First-principles data

crystal, symmetry, theory, result, lab value
alpha-Cu(IO₃)₂, -, r2SCAN+U with independent particles and r2SCAN+U's gap, difference in optical absorption threshold between polarizations 0.11 eV; electronic contribution to the relative permittivity at the independent-particle level 4.72; α(589 nm) 0.00 per μm; maximum theoretical power conversion efficiency (PCE) of a solar absorber layer 50 nm thick 5.7 %, -
Ti₃PbO, "Cmcm, orthorhombic", r2SCAN meta-GGA, net magnetic moment μ 0.00 μB per atom, -
TlLaTe₄, "P4/nbm, tetragonal", HSE06 hybrid DFT, computed minimum vertical gap between the valence and conduction bands 1.69 eV, -
Ti₂(PO₄)₂(SO₄), "Pc, monoclinic", r2SCAN+rVV10, formation energy from the elements -2.55 eV per atom, -
cubic SrVO₃, -, r2SCAN meta-GGA, shear elastic modulus 114 GPa; elastic modulus (E) 287 GPa, "shear modulus 90 GPa, Young's modulus 224 GPa"
MgHg₂Se₃, "Imm2, orthorhombic", "AMSET without the carriers' screening of phonons (r2SCAN's bands fitted to HSE06's, with spin-orbit coupling)", "μe (AMSET, 600 K) 150 cm²/(V s); maximum n-type power factor at 600 K (AMSET) 3.0 μW/(cm K²); n-type Seebeck coefficient S (10¹⁹ cm⁻³, 600 K, AMSET) -124 μV K⁻¹; ZT at optimal n-type doping (T = 600 K, assumed κL) 0.15; second-best-axis μn at 600 K computed with AMSET 141 cm²/(V s); polar optical phonon scattering rate of electrons in the pure crystal at 600 K 103.5 per ps", -
Tl₂Ba₃O₆, "I4/mmm, tetragonal", r2SCAN meta-GGA, bulk modulus 86 GPa, -
ZrSiO₄, "I4₁/amd, tetragonal", r2SCAN meta-GGA, formation energy from the elements -3.43 eV per atom, "formation enthalpy -2033.4 kJ/mol, or -3.5125 eV/atom (zircon, 298 K)"
Zn₃Al₂S₆, "R3, rhombohedral", "MPB, on r2SCAN with the gap of HSE06", minimum pitch between two waveguides at 1550 nm 2000 nm, -
Cd₂ZnS₃, "Cmc2₁, orthorhombic", r2SCAN meta-GGA, V/N 23.3 Å3/atom, -
Sc₂MgZn₃ (0001) surface, "P3̄m1, trigonal", r2SCAN meta-GGA, surface energy 1.40 J m-2, -
MnGaSnO₅, "Pnnm, orthorhombic", r2SCAN+U, maximum local magnetic moment 3.40 μB; magnetization 0.00 T; energy by which FM order is favored over the best competing order -31 meV per magnetic atom, -
Ni2Mn3O8, C2/m, "r2SCAN+U, quasi-harmonic to first order", "r2SCAN+U mean linear CTE at 300 K 6.4 ×10⁻⁶ K⁻¹; linear expansion coefficient α averaged over 300–1000 K using r2SCAN with a Hubbard U correction 8.2 ×10⁻⁶ K⁻¹; Grüneisen γ (r²SCAN+U, 300 K) 0.936; αK_T at 300 K from r²SCAN+U 2.76 MPa/K", -
Sc₃As₂S, "C2/m, monoclinic", r2SCAN+rVV10, formation energy from the elements -1.82 eV per atom, -
BeGeN₂, "Pna2₁, orthorhombic", G0W0 with spin-orbit coupling, computed bandgap 5.53 eV, "BeGeN2 (Pmc21): band gap 4.9 eV (powder, diffuse reflectance)"
BiInTe₂, "R3̄m, rhombohedral", r2SCAN+rVV10, phonon MFP at 50% of cumulative κL at 300 K from the Boltzmann transport equation with r2SCAN 9.4 nm; 4ph scattering rate Γ_4ph normalised by the total rate for heat-carrying modes at 300 K (BTE with r2SCAN force constants) 16.1 %, -